According to MACE-MPA-0 (machine-learned potential), Sr2WO5 (Pnma) (+1% biaxial strain in the (001) plane) has an average volume per atom of 14.6 Å³ per atom.
According to GGA-PBE, ordered MgPbSe₁.₅Te₀.₅ (P3m1, no. 156) has an average volume per atom of 35.0 Å³ per atom.
According to GGA-PBEsol, ordered Sn₀.₅Ge₁.₅SiN₄ (Pm, no. 6) (uniaxial [010] strain of +1.6%) has an average volume per atom of 12.4 Å³ per atom.
At the r²SCAN level, Ni₂AgSn (Fm3̄m, no. 225) shows an average volume per atom of 14.3 Å³ per atom.
At the GGA-PBE level, InGa (Aem2) shows an average volume per atom of 25.3 Å³ per atom.
At the GGA-PBEsol level, ordered Ga₀.₅Al₀.₅N (P3m1, no. 156) (at 7.5 GPa) shows an average volume per atom of 10.5 Å³ per atom.
At the GGA-PBEsol level, ordered Sn₀.₂₅Ge₀.₂₅Si₀.₅O₂ (Pm, no. 6) (under biaxial strain of -1% in the (001) plane) shows an average volume per atom of 9.2 Å³ per atom.
According to GGA-PBE, CoPd (P6̄m2, no. 187) has an average volume per atom of 13.4 Å³ per atom.
At the GGA-PBEsol level, BaSnTi₂O₆ (P4/mmm, no. 123) shows an average volume per atom of 12.3 Å³ per atom.
At the PET-OMAD-S (machine-learned potential) level, TaVN₂ (Pmm2, no. 25) shows an average volume per atom of 9.6 Å³ per atom.
According to r²SCAN+D3(BJ), TaMo₃S₈ (Imm2, no. 44) (under biaxial strain of +1.5% in the (010) plane) has an average volume per atom of 18.7 Å³ per atom.
At the LAK level, SrIBr (P4/nmm, no. 129) shows an average volume per atom of 39.4 Å³ per atom.
According to PET-MAD-S 1.6 (machine-learned potential), Y₃PbC (Pm3̄m, no. 221) has an average volume per atom of 23.7 Å³ per atom.
In the lab, VTe2 (C2/m) shows a volume of 24.47 Å³/atom (diffraction). At the LDA level, 1T-VTe2 (P-3m1) shows an average volume per atom of 22.8 Å³ per atom.
At the GGA-PBEsol level, Mo₄AlC₃ (P6₃/mmc, no. 194) shows an average volume per atom of 11.8 Å³ per atom.
According to rVV10, Ge2SSe (Pmn21) (at 1.5 GPa) has an average volume per atom of 22.5 Å³ per atom.
At the GGA-PBE level, Mg₂AuAg (Fm3̄m, no. 225) (under biaxial strain of +1.5% in the (111) plane) shows an average volume per atom of 18.6 Å³ per atom.
At the SevenNet-l3i5 (machine-learned potential) level, Eu₃Ga (Fm3̄m, no. 225) shows an average volume per atom of 30.8 Å³ per atom.
According to SevenNet-0 (machine-learned potential), Al₃P₂As (P3m1, no. 156) has an average volume per atom of 21.6 Å³ per atom.
At the r²SCAN level, ordered Ge₀.₅Si₀.₅O₂ (F4̄3m, no. 216) shows an average volume per atom of 19.0 Å³ per atom.
When unstrained AgCl (Fm-3m) is measured, the volume is 21.33 Å³/atom (diffraction). At the r²SCAN+D4 level, rock-salt AgCl (Fm3̄m, no. 225) (uniaxial [001] strain of +3%) shows an average volume per atom of 21.2 Å³ per atom.
At the r²SCAN level, In₃PAsSb (Cm, no. 8) (under biaxial strain of -3.6% in the (001) plane) shows an average volume per atom of 28.4 Å³ per atom.
According to MACE-MPA-0 (machine-learned potential), RuPdTiSi₆ (P3m1, no. 156) has an average volume per atom of 15.8 Å³ per atom.
At the RPBE level, Sr₂TiSnO₆ (I4/m, no. 87) shows an average volume per atom of 13.3 Å³ per atom.